Benchmark for C5H9BCl3CuNO3 (Cc)

### Volume
| source | value | notes |
|---|---|---|
| measured | 11.38 Å³/atom | 100 K, diffraction |
| r2SCAN+rVV10 | 10.99 Å³/atom | calculated |